r²SCAN gives Nb5N6 (space group P63/mcm) a density ρ of 7.45 g/cm3, a cohesive energy Ec of 6.82 eV/atom and a D(EF) of 0.409 per eV per atom.
HSE06 predicts that α-BaZn2As2 (space group Pnma) has a theoretical Eg (direct) of 0.73 eV and a theoretical energy gap including spin-orbit interaction of 0.66 eV. Measurements on BaZn2As2 (tetragonal ThCr2Si2-type (beta), I4/mmm) find a band gap of 0.23 eV (ceramic, four-probe dc conductivity).
r²SCAN predicts that Ti₃GeC₂ MAX phase has an elongation of the equilibrium morphology of 1.34, a Wulff shape flatness of 1, a Wulff area fraction of the main facet family of 43 %, a Wulff-shape surface energy Σγ_hkl A_hkl/ΣA_hkl of 2.29 J m⁻², a formation energy ΔEf for a 5 nm crystallite of -0.725 eV/atom and a sphericity Ψ of the equilibrium particle shape of 0.93.
HSE06 predicts that wolframite-type nickel(II) molybdate (space group P2/c) has a ΔHf of -1.8 eV/atom. Experiment gives NiMoO4 (C2/m) a formation enthalpy of -251.3 kcal/mol, or -1.816 eV/atom (298 K).
HSE06 predicts that ordered CaCd₀.₅Zn₀.₅S₂ (space group I4̄2m) has a theoretical Eg (direct) of 3.30 eV and a theoretical energy gap including spin-orbit interaction of 3.12 eV.
r²SCAN gives Nb₄ZnSi(1 0 1) surface (space group P4/mcc) a workfunction of 4.0 eV.
r²SCAN predicts that the (31-2) surface of Sr2RuTaO6 (space group C2/m) has a surface energy γ of 1.5 J m⁻².
r2SCAN+rVV10 gives a neutral silver-site vacancy in AgCuZnGeTe₄ (space group I4̄) (Ag-rich) an E_form of 0.3 eV.
r2SCAN+rVV10 gives CaPr2Te4 (space group I-42d) a rigidity modulus of 27 GPa and a Young's modulus of 69 GPa.
r²SCAN predicts that the (211) surface of Tm4Ir7Ge6 (space group Im-3m) has a workfunction of 4.0 eV.
HSE06+D3 gives CsNdCdTe₃ (space group Cmcm) (remark: 4f levels left out) a theoretical energy band gap of 2.0 eV.
r2SCAN+rVV10 predicts that a neutral Te vacancy in In2GeTe (space group I-42d) has a M_tot(with vacancy) − M_tot(pristine) of 0.00 Bohr magnetons.
r²SCAN gives Y₂Rh₈Ge₁₂N (space group Cmm2) (no spin) a ΔHf of -0.5 eV/atom.
r²SCAN predicts that Ni3Cu (space group I4/mmm) has a net magnetic moment μ of 0.5 μ_B/atom.
RPBE predicts that Ir₂ZnSi(1 1 0) surface (space group Fm3̄m) has a H adsorption energy (RPBE) of -0.50 eV, an OH adsorption energy using the revised PBE functional of Hammer, Hansen and Nørskov of 0.21 eV and a RPBE adsorption energy difference ΔE_H − ΔE_OH of -0.71 eV.
r2SCAN+rVV10 predicts that AgSi₂P₃ (space group Cc) has a net magnetic moment μ of 0.0 μ_B/atom.
r2SCAN+rVV10 gives V₃GaC (space group Cmcm) a density ρ of 6.55 g/cm3, a cohesive energy Ec of 5.61 eV/atom and a D(EF) of 0.539 per eV per atom.
r²SCAN gives Y₂Si(1 0 1) surface (space group Pnma) a surface energy γ of 1.1 J m⁻².
r²SCAN predicts that titanium monosulphide(112̄2) surface (space group P6̄m2) has a surface energy γ of 1.6 J m⁻².
r²SCAN predicts that 2H-LiTaS2 (space group P63/mmc) has a theoretical Eg (direct) of 1.76 eV.
RPBE against the same structure relaxed again gives MgTaRu₂ (space group Fm3̄m) (compare: structure) a RPBE energy above the lower-energy polymorph in the attempt's report of 16 meV per atom.
r²SCAN predicts that ordered InSb₀.₅P₀.₅ (space group I4̄2d) has an ε∞ (r2SCAN) of 12.43.
r2SCANh predicts that Ti₈GeO₃(CO₃)₁₅ (space group P1) has a volume of 12 Å3/atom.
r²SCAN gives Mg₃Rh₃Ga (space group I4mm) a ΔHf of -0.6 eV/atom.
r²SCAN predicts that pilsenite (Bi4Te3) (space group R-3m) has a ΔHf of -0.2 eV/atom.
r²SCAN predicts that hafnium monoboride(0 1 0) surface (space group Cmcm) has a surface energy γ of 1.9 J m⁻².
r2SCAN+U predicts that ZnCo₃Fe₈O₁₆ (space group P1) has a bulk modulus of 190 GPa.
r²SCAN predicts that the (012) surface of SmNi2Sn2 (space group P21/m) (no spin) has a surface energy γ of 1.2 J m⁻².
r²SCAN gives AgCd2GaS4 (space group I-42m) an ε∞ (r2SCAN) of 5.80.
r²SCAN predicts that LaAl₁₁(1 0 1) surface (space group I4₁/amd) has a surface energy γ of 0.9 J m⁻².
PBE0 predicts that GaAl3N4 (space group Pm) has a volume of 11 Å3/atom.
HSE06 predicts that SrCaSn (space group Pnma) has a theoretical Eg (direct) of 0.64 eV and a theoretical energy gap including spin-orbit interaction of 0.60 eV.